DFT results

orthorhombic NbV in Cmmm, (010) biaxial strain, ε = +1.2% | GGA-PBE | lattice parameter along the a axis 3.247 angstrom | lattice parameter b 4.571 angstrom | cell length c 4.324 angstrom | mass per unit volume 7.443 g/cm3 | average nearest-neighbor distance 2.704 angstrom | shortest Nb–neighbor distance in the first coordination shell 2.704 angstrom
Nb2CrN3 in P-6m2, at 4 GPa | CHGNet 0.3.0 (machine-learned potential) | cell volume per atom 10 Å³ per atom
orthorhombic Sr₄AuInN₂ in Amm2, +2.4% axial strain in the [100] direction | GGA-PBEsol | lattice parameter along the a axis 5.355 angstrom | lattice parameter b 3.704 angstrom | cell length c 19.68 angstrom | mass per unit volume 5.872 g/cm3 | average nearest-neighbor distance 2.634 angstrom | shortest In–neighbor distance in the first coordination shell 2.927 angstrom
orthorhombic NaH₂AlCO₅ in Imma, +2% axial strain in the [001] direction | GGA-PBEsol | cell volume per atom 10 Å³ per atom; vs measured: unstrained NaH2AlCO5 (Imma): volume = 9.84 Å³/atom (diffraction)
rhombohedral In₄PAs₂Sb in R3m | GGA-PBEsol | cell volume per atom 29 Å³ per atom
HfZrO4 in P21/m | DFT-LDA | electron effective mass 1.38 m0
chalcopyrite MgSiAs₂ | GGA-PBEsol | minimum optical phonon frequency ω_min at the Γ point (imaginary modes negative) 71.04 cm^-1
tetragonal RbYCdN₂ in P4̄m2 | TPSS | computed E_g (direct) 1.312 eV
rhombohedral Mg₂TiGeO₆ in R3, (0001) biaxial strain, ε = -0.5% | GGA-PBE | electron effective mass 1.39 m0
tetragonal Co₂Cu₃Al₅ in P4/mmm | r2SCAN meta-GGA | formation energy per atom -0.4 eV atom⁻¹
rhombohedral MgBi₂TiO₆ in R3̄, (0001) biaxial strain, ε = +1% | GGA-PBEsol | strain along the (0001) plane normal -0.473 %
trigonal ordered Ga₀.₅Al₀.₅N in P3m1, at the lattice parameters of InAlN₂ | GGA-PBEsol (remark: without LO-TO splitting) | ω_max(Γ) 562 cm^-1
L12 ScIr₃, at the lattice parameters of ScPt₃ | r2SCAN meta-GGA | minimum optical phonon frequency ω_min at the Γ point (imaginary modes negative) 101.2 cm^-1
BaNi2GeAs in C2/m, C2/m order with 56% unlike pairs | WC | density of states within about 0.4 eV of the Fermi energy 0.610 states/eV per atom
hexagonal SrIn₂SbP in P6₃mc, +1% axial strain in the [0001] direction | rev-vdW-DF2 | cell volume per atom 31 Å³ per atom
CaMg2N2 in P-3m1 | r2SCAN meta-GGA | Voigt–Reuss–Hill shear modulus 83.66 GPa | VRH Young's modulus 201.0 GPa | C11 232.1 GPa | C12 64.83 GPa | C13 56.59 GPa
trigonal HfWCN in P3m1, at the lattice parameters of HfNbCN | GGA-PBEsol | average nearest-neighbor distance 2.210 angstrom | average distance from the W site to its 6 nearest neighbors 2.193 angstrom
2H-SiC in P63mc, -0.75% biaxial strain in the (0001) plane | PBE0 | computed band gap 3.8 eV; vs measured: unstrained SiC (2H, P63mc): band gap = 3.3 eV (indirect)
cubic Ba₂ZnTeO₆ in Fm3̄m | r2SCAN meta-GGA | cell volume per atom 14 Å³ per atom
trigonal PbCdS₂ in P3m1 | PET-OMAD-S (machine-learned potential) | cell volume per atom 29 Å³ per atom
rhombohedral GaAlO₃ in R32, P = 2.5 GPa | GGA-PBE | minimum optical phonon frequency ω_min at the Γ point (imaginary modes negative) 183.2 cm^-1
cubic BaB₆ in Pm3̄m, (111) plane strained biaxially by +3%, remaining dimensions unchanged | GGA-PBEsol | average nearest-neighbor distance 1.978 angstrom | shortest B–neighbor distance in the first coordination shell 1.786 angstrom | longest B bond length in the first coordination shell 1.808 angstrom
AlB3N3P in Cm | GFN1-xTB (tight binding) | minimum optical phonon frequency ω_min at the Γ point (imaginary modes negative) 149.4 cm^-1
trigonal InGaNSb in P3m1 | PET-OMat-S (machine-learned potential) | cell volume per atom 21 Å³ per atom
rhombohedral La₂MnVO₆ in R3̄ | PET-OMat-S (machine-learned potential) | compression modulus 140 GPa
cubic Mg₃PH₃ in Pm3̄m | HSE06@PBE | computed band gap 3.2 eV
tetragonal SrLaInO₄ in I4mm | r²SCAN+rVV10 | computed band gap 3.3 eV
tetragonal MoCSi in I4mm, (001) plane strained biaxially by +3%, remaining dimensions unchanged | DFT-LDA | computed band gap 0.0 eV
R8 Si in R-3, +0.5% biaxial strain in the (0001) plane | SevenNet-0 (machine-learned potential) | minimum optical phonon frequency ω_min at the Γ point (imaginary modes negative) 130.1 cm^-1
Mn3PtCu2Al6 in P2/m, at 4.5 GPa | GGA-PBE | magnetization M 0.5 μB per atom
trigonal CdHgSeTe in P3m1 | PET-OMat-S (machine-learned potential) | formation energy per atom -0.3 eV atom⁻¹
Zr2SiN4 in Pm | SevenNet-l3i5+D3(BJ) (machine-learned potential) (remark: doubtful: it relaxed to a cell whose proportions differ from the given one's by over 8%) | formation energy per atom -1.1 eV atom⁻¹